DFT results

Task: estimate the r²SCAN+rVV10 result for AgCuILa2 in P-6m2.
Answer: volume per atom 29.0 Å³/atom

Task: estimate the PBEsol, from the optical spectrum result for AuRb2Tl in Fm-3m (wavelength: 633, thickness: 10).
Answer: free-carrier plasma frequency ωp 4.45 eV

Q: What does rev-vdW-DF2 give for F2I3Ir in C2/m?
A: The ΔHf is -0.70 eV/atom.

Q: What does Boltzmann equation in PET-MAD, on a structure that the potential relaxed and DFT didn't give for Au2Cs2Te4Ti in P42/mcm (temperature: 300)?
A: The MLIP-BTE ⟨κ_lat⟩ at 300 K is 0.42 W/m·K, the MLIP-BTE lattice thermal conductivity κL in the best-conducting direction at 300 K is 0.47 W/m·K, the lattice thermal conductivity along the least conductive direction at 300 K (BTE, machine-learned potential) is 0.33 W/m·K, the MLIP-based Boltzmann-transport lattice thermal conductivity anisotropy (highest/lowest direction) at 300 K is 1.43, the Tr(κL)/3 of the isotope-pure crystal at 300 K from the phonon Boltzmann equation with an ML interatomic potential is 0.44 W/m·K and the MLIP-BTE average phonon linewidth normalized by frequency at 300 K is 7.3 %.

Q: What does r²SCAN give for Rb2CdF4 in I4/mmm?
A: The ΔHf is -2.76 eV/atom.

Task: estimate the r²SCAN result for Cd3TeO6 in P21/c.
Answer: theoretical minimum vertical gap between the valence and conduction bands 1.37 eV

Task: estimate the r²SCAN result for MgPd6SnB in P42/mmc.
Answer: volume per atom 14.9 Å³/atom

Task: estimate the r²SCAN result for LaAu2Cd3 in P6/mmm.
Answer: volume per atom 22.7 Å³/atom

Q: What does r²SCAN give for Hf3F11 in P1?
A: The crystallographic density Dx is 6.87 g/cm³ and the atomisation energy per atom is 5.98 eV/atom.

Task: estimate the r²SCAN+rVV10 result for Na2O2Sr in P-3m1.
Answer: volume per atom 14.9 Å³/atom

Q: What does r²SCAN+rVV10 give for Br2C2LuOY in Cm (no spin)?
A: The ΔHf is -1.51 eV/atom.

Q: What does r²SCAN+rVV10 give for Au3RhSn4 in P2/m?
A: The volume per atom is 21.4 Å³/atom.

Q: What does r²SCAN give for SiTe2Zr2 in R-3m?
A: The electrical resistivity due to phonon scattering at 300 K in the direction of highest conductivity, calculated with r²SCAN is 20.13 μΩ cm, the resistivity anisotropy ρ_max/ρ_min (r2SCAN) is 3.41, the ρph(77 K) from Ziman's formula with r2SCAN is 3.98 μΩ cm, the temperature coefficient of the phonon-limited resistivity at 300 K in r2SCAN is 0.37 % per K, the electron transport lifetime τtr at 300 K (Drude model, r2SCAN) is 14.6 fs and the r2SCAN plasma frequency is 3.57 eV.

Task: estimate the r²SCAN result for CaPdIn2 in Cmcm.
Answer: energy width of the hyperbolic regime 0.00 eV, chroma C* 1, CIELAB L* 77, CIELAB red–green component 0.00, b* (yellowness/blueness) -1 and plasma energy (minimum over polarisation directions) 4.16 eV

Task: estimate the G0W0 from r²SCAN result for BaSbO3 in R-3.
Answer: theoretical Eg (G0W0, target gap for shifting the spectrum) 1.80 eV and theoretical G₀W₀ quasiparticle band gap 1.80 eV
Experimentally, BaSbO3 (breathing-distorted cubic perovskite, Fm-3m) has a smallest direct gap of 2.54 eV (powder, 300 K, diffuse reflectance spectroscopy).

Task: estimate the PBEsol result for Ga6S7 in P3m1.
Answer: theoretical band gap Eg 1.43 eV

Q: What does r²SCAN+D3 give for barium pernitride in Pnma?
A: The transparency bandwidth above the lowest plasmon energy is 0.00 eV, the energy width of the hyperbolic regime is 0.00 eV, the chroma C* is 48, the CIELAB L* is 85, the CIELAB red–green component is -3 and the b* (yellowness/blueness) is 48.

Q: What does r²SCAN give for bismuth vanadate in P4/nbm?
A: The ΔHf is -2.06 eV/atom.

Task: estimate the r²SCAN result for CuKLa2S3Te in Cmcm.
Answer: crystallographic density Dx 4.49 g/cm³, decomposition energy (negative if stable) 27 meV per atom and atomisation energy per atom 4.79 eV/atom

Q: What does Boltzmann equation in r²SCAN give for Ca2CuPS in P63/mmc (temperature: 300)?
A: The average lattice thermal conductivity at 300 K from the Boltzmann transport equation with r2SCAN is 7.50 W/m·K and the ratio of coherence conductivity κc to total lattice thermal conductivity κL at 300 K (BTE with the r2SCAN functional) is 2 %.

Q: What does r²SCAN give for LaSe4Tl in P4/nbm?
A: The theoretical band gap Eg is 1.02 eV.

Task: estimate the r²SCAN+rVV10 result for Cl6PRb in R-3m.
Answer: theoretical minimum vertical gap between the valence and conduction bands 1.44 eV

Task: estimate the r²SCAN+rVV10 result for InNaTe2 in I-42d.
Answer: crystallographic density Dx 4.39 g/cm³, decomposition energy (negative if stable) 23 meV per atom and atomisation energy per atom 2.90 eV/atom

Q: What does r²SCAN give for PdTe5 in P-3m1?
A: The magnetic moment per atom is 0.00 μB/atom.

Q: What does r²SCAN+rVV10 give for PdZrCl6 in C2/c?
A: The crystallographic density Dx is 3.20 g/cm³, the decomposition energy (negative if stable) is 21 meV per atom and the atomisation energy per atom is 3.88 eV/atom.

Q: What does harmonic phonons (r²SCAN+U, with PBEsol+U's Born charges) give for CrF6Li3 in Pna21?
A: The lowest ω_opt(Γ) (r2SCAN+U, < 0 if imaginary) is 76 cm⁻¹, the highest Γ-point phonon frequency without LO-TO splitting (r2SCAN+U) is 641 cm⁻¹, the minimum phonon frequency over cell-doubling q-points calculated with r2SCAN+U (negative values indicate imaginary modes) is 51 cm⁻¹, the largest imaginary phonon frequency (r2SCAN+U, reported as negative, 0 if none) is 0 cm⁻¹, the phonon ω_max (r2SCAN+U) is 667 cm⁻¹ and the ⟨ωph⟩ (r2SCAN+U) is 327 cm⁻¹.

Task: estimate the r²SCAN result for BaN6Np2Sr in I222 (remark: without LO-TO splitting).
Answer: top zone-centre optical mode 833 cm⁻¹

Q: What does r²SCAN give for Ba5Ca3Nb9O27 in R3?
A: The magnetic moment per atom is 0.00 μB/atom.

Q: What does r²SCAN give for NaLaO2 in R-3m?
A: The frequency of the highest optical mode at q = 0 neglecting LO–TO splitting is 425 cm⁻¹, the dominant Raman peak position (120–400 cm⁻¹ window) is 288 cm⁻¹, the dS/dΩ of the strongest Raman line within 120–400 cm⁻¹ is 300.7 10⁻⁹ per cm and steradian, the Raman efficiency summed over all non-longitudinal modes between 120 and 400 cm⁻¹ is 300.7 10⁻⁹ per cm and steradian and the peak area of the strongest Raman mode in the 120–400 cm⁻¹ region normalized to the area of the entire spectrum is 93 %.

Task: estimate the DD-r²SCANH with spin-orbit coupling result for 9R-barium germanate.
Answer: theoretical band gap Eg 4.90 eV

Task: estimate the HSE06 result for AuP4Re in C2/m.
Answer: theoretical band gap Eg 0.00 eV

Task: estimate the r²SCAN result for BaH3Pd2 in Cmmm.
Answer: crystallographic density Dx 6.37 g/cm³, atomisation energy per atom 3.32 eV/atom and density of states at the Fermi level 0.109 per eV per atom